Computed values

monoclinic CrP4 (chromium tetraphosphide) (C2/c, #15) | PBEsol | mean atomic volume: 14.5 Å³/atom
rhombohedral V3MoO6 (vanadium molybdenum oxide) (R3, #146) | r2SCANh | mean atomic volume: 10.4 Å³/atom
cubic Zr4MoZn3 intermetallic (Im-3m, #229) | r2SCAN | mean atomic volume: 18.5 Å³/atom
tetragonal MgZnSi2P4 (I-4, #82) | r2SCAN | mean atomic volume: 19.9 Å³/atom
Sr3CaMn2O8 (P4mm) | r2SCAN | mean atomic volume: 12.4 Å³/atom
triclinic CuSn12Si16P3 (P1, #1) | r2SCAN | mean atomic volume: 24.6 Å³/atom
alpha-Mg2V2O7 (P21/c) | r2SCAN | mean atomic volume: 11.7 Å³/atom [experimental value: volume 11.74 Å³/atom (diffraction)]
Bi4GeSe7 (P-3m1) | r2SCAN+rVV10 | mean atomic volume: 27.9 Å³/atom
monoclinic Y3AgGa3 intermetallic (C2/m, #12) | r2SCAN | mean atomic volume: 22.7 Å³/atom
triclinic Mg7Al8SnO8N8 (P1, #1) | HSE06 | mean atomic volume: 11.4 Å³/atom
tetragonal Ti2V2Co intermetallic (I4/mmm, #139) | r2SCAN+rVV10 | mean atomic volume: 13.8 Å³/atom
tetragonal CoIn8Ga7Sb16 (cobalt indium gallium antimonide) (I-42m, #121) | r2SCAN+rVV10 | mean atomic volume: 31.2 Å³/atom
trigonal TiTeS (P3m1, #156) | r2SCAN+rVV10 | mean atomic volume: 23.4 Å³/atom
trigonal Ir2Cu intermetallic (P-3m1, #164) | r2SCAN | mean atomic volume: 13.5 Å³/atom
tetragonal Zr2PdSb3 (zirconium palladium antimonide) (P-4m2, #115) | r2SCAN | mean atomic volume: 22.6 Å³/atom
Ti5Te (C2/m), no spin | r2SCAN | mean atomic volume: 17.7 Å³/atom
Ag2In2GeSe6 (Cc) | r2SCAN+rVV10 | mean atomic volume: 26.1 Å³/atom [experimental value: volume 25.76 Å³/atom (diffraction)]
Cs2HgTe (Fm-3m) | r2SCAN+rVV10 | mean atomic volume: 43.4 Å³/atom
K2Pt2Ge (P-3m1) | optB86b-vdW | mean atomic volume: 32.5 Å³/atom
triclinic Ca3CuNi4(SO4)8 (P-1, #2) | r2SCAN+U | mean atomic volume: 11.9 Å³/atom
tetragonal Ti2NbPd intermetallic (P4/mmm, #123) | r2SCAN+rVV10 | mean atomic volume: 16.2 Å³/atom
tetragonal PdAu6Zn2 intermetallic (P4_2/mnm, #136) | r2SCAN | mean atomic volume: 16.4 Å³/atom
orthorhombic Sc2Pt3Si5 (scandium platinum silicide) (Cmc2_1, #36) | r2SCAN | mean atomic volume: 15.8 Å³/atom
tetragonal Mg4Ni intermetallic (P4/nbm, #125) | r2SCAN | mean atomic volume: 20.3 Å³/atom